DFT results

## Fe2Co7 (space group P-62m)
DFT-PBEsol results
ΔH_f: 0.06 eV per atom

## Ba2CdF6 (space group I4/mmm)
DFT-r2SCAN results
ΔH_f: -3.56 eV per atom

## Zr4PdPt3Ge4 (space group Pm)
PET-OMat-S (machine-learned potential) results
ΔH_f: -0.97 eV per atom

## CaGaAsO (space group P6_3mc)
DFT-HSE06 results
ΔH_f: -1.70 eV per atom

## 2H-TaS2 (space group P63/mmc)
DFT (LDA) results
ΔH_f: -1.40 eV per atom
measured: formation enthalpy = -354 kJ/mol (powder, Kubaschewski's thermochemical tables)

## Ni3Fe (space group P6_3/mmc)
DFT-r2SCAN results
ΔH_f: -0.11 eV per atom

## Fe4Ni2InGa (space group P-4m2)
DFT-r2SCAN results
remark: doubtful: it includes the strain energy of another functional's geometry
ΔH_f: -0.05 eV per atom

## Mg2FeH6 (magnesium iron hydride) (space group Fm-3m)
DFT-HSE06 results
ΔH_f: -0.28 eV per atom
measured: formation enthalpy = -232.2 kJ/mol, or -0.2674 eV/atom

## Sn7S5Se2 (space group R-3m)
DFT-r2SCAN results
ΔH_f: -0.40 eV per atom

## W3NbS2Se4Te2 (space group P3m1)
DFT (LDA) results
remark: doubtful: it includes the strain energy of another functional's geometry
ΔH_f: -0.61 eV per atom

## Pb3SnZn2Te6 (space group P3m1)
DFT-PBEsol results
ΔH_f: -0.26 eV per atom

## MgZn3Se2Te2 (space group Cmmm)
DFT-PBEsol results
ΔH_f: -0.39 eV per atom

## Zr2WGe6 (space group C222)
TM results
remark: doubtful: the cell isn't fully relaxed
ΔH_f: -0.50 eV per atom

## Fe2Ir5Ni2Si (space group P4/mmm)
DFT-PBEsol results
remark: doubtful
ΔH_f: -0.06 eV per atom

## Sn2CdBr6 (space group P-31m)
r²SCAN+rVV10 results
ΔH_f: -1.06 eV per atom

## KNiAu3C6N6 (space group P312)
DFT-r2SCAN results
remark: doubtful
ΔH_f: 0.08 eV per atom